Computed values

With r²SCAN+U, we obtain for F₆Fe₂Sr (space group C2/m, monoclinic) a V/N of 15 A^3/atom.

Calculations on CrF₆K₃ (space group Fm3̄m, cubic) with r²SCAN+U yield a V/N of 17 A^3/atom.

With r2SCAN, we obtain for Ge₇Y₃ (space group Cmmm, orthorhombic) a V/N of 21 A^3/atom.

With r²SCAN+U, we obtain for Na2VO(P2O7) (space group P21/c) a V/N of 12 A^3/atom. Experiment gives it a volume of 12.26 Å³/atom (diffraction).

With r²SCAN+U, we obtain for MgMn₂O₈V₂ (space group Amm2, orthorhombic) a V/N of 12 A^3/atom.

Calculations on BaPdBi2 (space group Cmcm) with r²SCAN+rVV10 yield a V/N of 31 A^3/atom.

Calculations on CoFeSb₆ (space group C2/m, monoclinic) with r2SCAN yield a V/N of 24 A^3/atom.

With r²SCAN+U+rVV10, we obtain for Br₈CrMg₃ (space group C2/m, monoclinic) a V/N of 26 A^3/atom.

With r2SCAN, we obtain for FeGa₈Ho₂ (space group P4/mmm, tetragonal) a V/N of 18 A^3/atom.

With r2SCAN, we obtain for Li4Nd3Ge4 (space group Immm) a V/N of 20 A^3/atom. As measured, Li4Nd3Ge4 (Immm) has a volume of 19.98 Å³/atom (200 K, diffraction).

Calculations on O₈Ra₂SrV₂ (space group R3m, rhombohedral) with r2SCAN yield a V/N of 16 A^3/atom.

Calculations on CoIr₅ (space group Amm2, orthorhombic) with r2SCAN yield a V/N of 14 A^3/atom.